DFT results

Within r2SCAN+rVV10, TlScS2 (P63/mmc) is found to have a formation energy per atom of -1.6 eV per atom. Sr16Ge7RuO32 (P1) was studied in r2SCANh, where its formation energy per atom equals -2.7 eV per atom. Within r2SCAN, LiNi4Zn3 (Pmmm) is found to have a formation energy per atom of -0.2 eV per atom. Within r2SCAN+rVV10, magnesium nitride (Ia-3) (no spin) is found to have a formation energy per atom of -1.0 eV per atom. In experiments on Mg3N2 (Ia-3), the formation enthalpy is -463.2 kJ/mol (298 K). Within r2SCAN+rVV10, Y2MgTe4 (Imma) is found to have a formation energy per atom of -1.5 eV per atom. Ca2CoSbO6 (P21/c) was studied in r2SCAN+U, where its formation energy per atom equals -2.3 eV per atom. Within r2SCAN+rVV10, Cs2Hg2NiBr8 (C2/m) is found to have a formation energy per atom of -1.0 eV per atom. Within PBE0, Zr7W(P2O7)8 (P-1) is found to have a formation energy per atom of -2.7 eV per atom. Within r2SCAN+rVV10, BeAl2SiN4 (I-42m) is found to have a formation energy per atom of -1.5 eV per atom. Within r2SCAN, Os16Ga48O (Fmmm) (no spin) is found to have a formation energy per atom of -0.3 eV per atom. Sc8ZrN6 (R-3) was studied in r2SCAN, where its formation energy per atom equals -1.7 eV per atom. Sc3AlSi2 (Cmcm) was studied in r2SCAN, where its formation energy per atom equals -0.7 eV per atom. Mg2SCl2 (P-3m1) was studied in r2SCAN+rVV10, where its formation energy per atom equals -2.0 eV per atom. Within r2SCAN, double perovskite Ca2InTaO6 is found to have a formation energy per atom of -3.0 eV per atom. Li2Cu3Ga (R-3m) was studied in PBEsol, where its formation energy per atom equals -0.2 eV per atom. Within r2SCAN+D4, AlSiTe3 (P-31m) is found to have a formation energy per atom of -0.3 eV per atom. Within r2SCAN+U, NaCaMnO4 (Cmcm) is found to have a formation energy per atom of -2.2 eV per atom. Within r2SCAN, Hf6CN2 (P42/mnm) is found to have a formation energy per atom of -1.1 eV per atom. Within r2SCAN, beta-zinc oxalate is found to have a formation energy per atom of -1.3 eV per atom. In the lab, it shows a formation enthalpy of -984.7 kJ/mol (powder). Within r2SCAN+rVV10, Li3GdI3Br3 (R3) is found to have a formation energy per atom of -1.6 eV per atom. SmBi3O6 (P21/c) was studied in r2SCAN, where its formation energy per atom equals -1.9 eV per atom. ZnFeB4C16N16 (P-3m1) was studied in r2SCAN+rVV10, where its formation energy per atom equals 0.2 eV per atom. Within r2SCAN+rVV10, Bi3SbS6 (P21/m) is found to have a formation energy per atom of -0.4 eV per atom. Within r2SCAN, CaIrP (I41md) is found to have a formation energy per atom of -1.1 eV per atom.